HSE06 run on As1 K1 Se2 (space group Cc) finished: calculated minimum direct band gap = 2.49 eV
RPBE run on Sr3Cr2O8 (space group R-3m) finished: net magnetic moment μ = 0.15 μ_B/atom; vs observed: Sr3Cr2O8 (monoclinic, orbitally ordered, C2/c): saturation moment per atom 0.1515 μB (single crystal, in a saturating field, 1.5 K, pulsed high-field magnetisation)
BEEF-vdW run on spinel FeCr2S4 (space group Fd-3m) finished: longitudinal sound speed c_l = 5.86 km/s, transverse sound velocity v_t = 3.21 km/s, characteristic Debye temperature Θ = 407 K; vs observed: Debye temperature 250 K (cubic spinel, Moessbauer Debye temperature, Moessbauer spectroscopy)
optB86b-vdW run on NiPS3 (space group C2/m) finished: ΔH_f = -0.28 eV per atom
revPBE+D3 run on body-centered cubic sodium finished: longitudinal sound speed c_l = 3.44 km/s, transverse sound velocity v_t = 1.75 km/s, characteristic Debye temperature Θ = 168 K; vs observed: longitudinal speed of sound 3200 m/s (bcc), transverse speed of sound 1620 m/s, Debye temperature 160 K (average value)
B3LYP run on rubidium tetrachloroaurate (space group C2/c) finished: calculated VBM–CBM gap = 3.51 eV; vs observed: optical gap 2.37 eV (layered ABX4 type, monoclinic, powder absorption spectroscopy)
optB86b-vdW run on Ta4AlC3 (space group P63/mmc) (remark: the same as without the splitting, since it is a metal in optB86b-vdW) finished: highest zone-center phonon frequency with LO-TO splitting = 680 cm^-1
PBE run on barium zinc tungstate (space group Fm-3m) (remark: of the electrons alone, at long wavelengths) finished: RI = 2.22, n_max − n_min = 0.000
vdW-DF2 run on double perovskite cesium sodium iron chloride finished: calculated VBM–CBM gap = 0.77 eV; vs observed: optical gap 2.48 eV (at 90 K, by optical absorption, on a single crystal)
RPBE run on Bi1 Cs1 Ge1 S4 (space group P2_1/c) finished: atomic volume = 35.2 Å³ per atom; vs observed: volume 28.72 Å³/atom (153 K, diffraction)
revTPSS run on alpha-selenium dioxide finished: ΔH_f = -0.65 eV per atom; vs observed: formation enthalpy -53.8 kcal/mol, or -0.778 eV/atom (298 K)
optB86b-vdW run on europium monoxide (space group Fm-3m) finished: bulk elastic modulus = 108 GPa; vs observed: bulk modulus 92 GPa (single crystal, 78 K, adiabatic)
B3LYP run on pyrochlore neodymium zirconate (remark: without LO-TO splitting) finished: highest-frequency Γ mode without LO–TO splitting = 747 cm^-1
vdW-DF3-opt2 run on pyrite-type PtSb2 (space group Pa-3) finished: single-crystal elastic constant C33 = 219 GPa, single-crystal elastic constant C44 = 45.7 GPa, single-crystal elastic constant C66 = 45.7 GPa; vs observed: C44 59 GPa (pyrite, single crystal, 298 K, ultrasonic pulse-echo)
AFQMC, under hydrostatic pressure run on PbF2 (space group Fm-3m), on the r2SCAN structure (remark: in a supercell of 6 atoms, carried to the infinite crystal by the RPA) finished: bulk elastic modulus = 81 GPa; vs observed: bulk modulus 60.17 GPa (fluorite, single crystal, 298 K, adiabatic, resonance)
r2SCAN+rVV10 run on trinickel phosphide (space group I-4) finished: aggregate shear modulus = 65.5 GPa, aggregate Young's modulus = 179 GPa, Poisson's ratio of a randomly oriented polycrystal = 0.369, single-crystal elastic constant C11 = 295 GPa, single-crystal elastic constant C12 = 201 GPa, single-crystal elastic constant C13 = 189 GPa